Calculated properties

[DFT (PBEsol)] monoclinic ordered Hf₀.₅Ti₀.₅O₂ (space group P2₁/m, no. 11): mean electronic relative permittivity = 5.902, long-wavelength refractive index (mean over directions) = 2.429; vs lab value: Hf0.5Ti0.5O2 (orthorhombic, Pbcn): refractive index = 2.2 (film, at 550 nm, annealed, XPS Hf:Ti 0.38:0.62)
[PET-OMat-S (machine-learned potential)] Ta2NbC3 (space group P-3m1), (10-10) surface, 8.2 Å film: surface energy = 3.04 J/m2
[PBE+D4] tetragonal SrCaSbI (space group P4/mmm, no. 123), (110) surface, 6.6 Å thick layer: computed smallest direct gap = 0.898 eV
[HSE06@PBE] orthorhombic PbSiO₄ (space group Pmn2₁, no. 31): computed band gap = 1.59 eV
[DFT (PBE)] hexagonal ordered Ta₀.₅Nb₀.₅C (space group P6̄m2, no. 187), O atom occupying a C lattice site (next to 6 Ta), site fraction 1/16: substitution energy = -2.42 eV
[vdW-DF] Mg4Sb2O (space group I4/mmm), (001) surface, 14.4 Å film: computed band gap = 0.00 eV
[DFT (PBE)] hexagonal manganese diboride (MnB₂) (space group P6/mmm, no. 191), neutral N interstitial, Mn-rich limit, 24-atom supercell (remark: not the ground state): formation energy = 4.78 eV
[HSE06@PBE] SiGe (space group Pmma), (001) surface, 22.0 Å film, hydrogen-capped: ionization energy = 4.79 eV
[DFT (PBEsol)] tungsten sulfide selenide (WSeS), As atom occupying a Se lattice site in a sheet, As doping level: 14.3% (remark: doubtful): net spin moment of the cell = 0.321 μB, largest spin moment on one atom = 0.027 μB
[DFT (PBE)] orthorhombic TaNbAsP (space group Imm2, no. 44), (010) surface, 6.8 Å thick layer (remark: doubtful: it includes the strain energy of another functional's geometry): surface energy = 2.41 J/m2
[DFT (PBEsol)] PdAu (space group R-3m): mean Fermi velocity = 4.903 10⁵ m/s
[DFT (r2SCAN)] rhombohedral PtCu (space group R3̄m, no. 166), (101̄1) surface, 6.9 Å thick layer (remark: doubtful: it includes the strain energy of another functional's geometry): surface energy = 1.88 J/m2
[DFT (LDA)] ZnCd3Se4 (space group I-42m), sheet, 5 layers: computed smallest direct gap = 0.763 eV
[vdW-DF-cx] Hf4Se3Te5 (space group P3m1), I substituting for Te (site 1 of 5), 1 in 15 (remark: doubtful: it includes the strain energy of another functional's geometry): substitution energy = -0.45 eV
[DFT (PBEsol)] Fe2PtPd (space group I4/mmm), (100) surface, 3.8 Å film: work function = 4.81 eV
[hybrid DFT (HSE06)] triclinic Mg₃ZnSi₄N₈ (space group P1, no. 1): computed widest gap near the Fermi level = 5.176 eV, computed gap between filled and empty levels = 5.176 eV
[HSE03] MgScAlO4 (space group R3m), under +0.5% of biaxial strain in the (0001) plane (on the ordered crystal's own axes): computed widest gap near the Fermi level = 5.582 eV, computed gap between filled and empty levels = 5.582 eV
[SevenNet-l3i5 (machine-learned potential)] monoclinic In₂ScGa₂AlN₆ (space group Cm, no. 8): formation energy = -0.61 eV/atom
[DFT (PBE)] B1 zinc monoxide: volume = 10.1 Å³/atom; vs lab value: ZnO (P63mc): volume = 11.80 Å³/atom (diffraction)
[DFT (PBE)] trigonal SnSi₅C₆ (space group P3m1, no. 156): formation energy = 0.00 eV/atom
[DFT (PBEsol)] orthorhombic ordered InTe₀.₅S₀.₅ (space group Pmn2₁, no. 31): lowest optical phonon at the zone centre (negative if imaginary) = 33.81 cm⁻¹
[RPBE] monoclinic Al₂B₄P₃N₃ (space group C2, no. 5) (remark: doubtful): density of states within about 0.4 eV of the Fermi level = 0.186 states/eV per atom
[DFT (PBE)] Hf4Zr4C3N5 (space group P1): density of states within about 0.4 eV of the Fermi level = 0.259 states/eV per atom
[DFT (PBE)] orthorhombic AuCuSn₈ (space group C222, no. 21), (100) surface, 10.0 Å thick layer: computed band gap = 0.00 eV